Computed values

With BLYP, we obtain for HfFe6Ge6 in P6/mmm (-1.6% biaxial strain in the (10-10) plane) an average DOS within approximately ±0.4 eV of the Fermi level of 0.975 states/eV per atom, a spin polarisation of the electronic states near the Fermi level of -37.53 % and a largest on-site spin moment of 1.442 Bohr magnetons. As measured, HfFe6Ge6 (P6/mmm) has an ordered moment of 1.9 μB (for Fe, at a low temperature, by neutron diffraction, on a powder).
With HSE, we obtain for Ni6Pd2Sn3Sb in Pmm2 (uniaxial ε_[001] = +1%, ε_⊥ = 0) an average DOS within approximately ±0.4 eV of the Fermi level of 0.438 states/eV per atom, a strain energy of 1.132 meV per atom and a uniaxial stress (tension positive) of 2.078 GPa.
Calculations on MnF3 in Pm-3m (NSP calculation) with vdW-DF-cx yield an average DOS within approximately ±0.4 eV of the Fermi level of 1.390 states/eV per atom.
With r²SCAN, we obtain for Fe5Ni7 in Cmmm an average DOS within approximately ±0.4 eV of the Fermi level of 0.825 states/eV per atom, a spin polarisation of the electronic states near the Fermi level of -65.29 %, a polycrystalline shear modulus in the Voigt-Reuss-Hill approximation of 63.22 GPa, a Young's modulus (Voigt–Reuss–Hill average) of 171.4 GPa, a largest on-site spin moment of 3.054 Bohr magnetons and a Poisson's ratio from the Hill-averaged bulk and shear moduli of 0.356.
With OFR2, we obtain for MnFe8Ni3 in Pmmm (under an applied pressure of 7.5 GPa) an average DOS within approximately ±0.4 eV of the Fermi level of 0.893 states/eV per atom, a spin polarisation of the electronic states near the Fermi level of -45.36 % and a largest on-site spin moment of 3.220 Bohr magnetons.
With GGA-PBEsol, we obtain for PtPdV6Si4 in Pm (using the PtPdNi6Si4 cell parameters) an average DOS within approximately ±0.4 eV of the Fermi level of 0.659 states/eV per atom.
Calculations on MoP in P63/mmc with GGA-PBEsol yield an average DOS within approximately ±0.4 eV of the Fermi level of 0.425 states/eV per atom, a polycrystalline shear modulus in the Voigt-Reuss-Hill approximation of 154.4 GPa, a Young's modulus (Voigt–Reuss–Hill average) of 380.7 GPa, a Poisson's ratio from the Hill-averaged bulk and shear moduli of 0.233, a longitudinal acoustic velocity (polycrystalline average) of 7.708 km s⁻¹ and a shear sound speed (polycrystalline) of 4.551 km s⁻¹.
Calculations on La4OsRhFe2Si8 in Cm (+1.5% equibiaxial strain in (001)) with optPBE-vdW yield an average DOS within approximately ±0.4 eV of the Fermi level of 0.553 states/eV per atom, a strain energy of 5.676 meV per atom and an average in-plane stress (tensile positive) of 3.154 GPa.
Calculations on CrAu2 in I4/mmm (-1.2% strain applied along the [001] axis) with HSE yield an average DOS within approximately ±0.4 eV of the Fermi level of 0.270 states/eV per atom and a largest on-site spin moment of 3.923 Bohr magnetons.
Calculations on NbSeTe in P1 with LDA yield an average DOS within approximately ±0.4 eV of the Fermi level of 0.600 states/eV per atom.
Calculations on MnCo7 in P4/mmm with r²SCAN yield an average DOS within approximately ±0.4 eV of the Fermi level of 0.844 states/eV per atom, a spin polarisation of the electronic states near the Fermi level of -61.78 % and a largest on-site spin moment of 3.648 Bohr magnetons.
Calculations on Au9In3Bi2Sb in R3 with r²SCAN yield an average DOS within approximately ±0.4 eV of the Fermi level of 0.323 states/eV per atom.
Calculations on RuO2 in Pa-3 with r²SCAN yield an average DOS within approximately ±0.4 eV of the Fermi level of 0.517 states/eV per atom, a polycrystalline shear modulus in the Voigt-Reuss-Hill approximation of 164.1 GPa, a Young's modulus (Voigt–Reuss–Hill average) of 418.6 GPa, an elastic constant C11 of 506.3 GPa, an elastic constant C12 of 213.0 GPa and an elastic constant C44 of 176.9 GPa. When RuO2 (Pa-3) is measured, the C44 is 144 GPa (Brillouin scattering).
Calculations on Mo2Ta2S3Te5 in P3m1 (using the Mo2V2S3Te5 cell parameters) with r2SCAN+rVV10 yield an average DOS within approximately ±0.4 eV of the Fermi level of 0.354 states/eV per atom, a spin polarisation of the electronic states near the Fermi level of -11.33 % and a largest on-site spin moment of 0.394 Bohr magnetons.
With optB88-vdW, we obtain for Mo2Se3Te in Cm an average DOS within approximately ±0.4 eV of the Fermi level of 0.309 states/eV per atom.
Calculations on Sn2VMo2Se10 in P-3m1 with rVV10 yield an average DOS within approximately ±0.4 eV of the Fermi level of 0.579 states/eV per atom, a spin polarisation of the electronic states near the Fermi level of 25.40 % and a largest on-site spin moment of 1.346 Bohr magnetons.